orthorhombic I (Cmce): theory against experiment

Density. Calculations give 5.06 g/cm³ with r2SCAN+D3, 5.18 g/cm³ with r2SCAN+rVV10, 5.249 g/cm³ with rev-vdW-DF2 and 5.064 g/cm³ with r2SCAN+D3(BJ). In the lab it is 4.94 g/cm³, 4.93 g/cm³ (I2 molecular solid, 298 K) and 4.933 g/cm³ (298 K).

Bulk modulus. Calculations give 14 GPa with r2SCAN+rVV10. In the lab it is 8.4 GPa (isothermal, piston-cylinder compression), 7.7 GPa (298 K), 7.692 GPa (piston displacement) and 8.703 GPa (piston displacement).

Band gap. Calculations give 1.68 eV with hybrid DFT (HSE06), 1.61 eV with evGW0@PBEsol, 1.14 eV with r2SCAN+rVV10, 0.93 eV with PBEsol-1/2, on the r2SCAN+rVV10 structure, 1.67 eV with GLLB-SC, on the r2SCAN+rVV10 structure, 2.76 eV with PBE0, 1.19 eV with r2SCAN+D3, 0.42 eV with DFT (LDA), 1.22 eV with DFT (r2SCAN), 1.07 eV with MS2, 1.67 eV with GW (G₀W₀@r2SCAN), 2.34 eV with GW (G₀W₀@HSE06), 0.83 eV with vdW-DF2 and 0.79 eV with DFT (PBEsol). Measurements give 1.3 eV, 1.35 eV (electrical and photoconductivity measurements), 1.25 eV (bulk crystalline iodine) and 1.24 eV.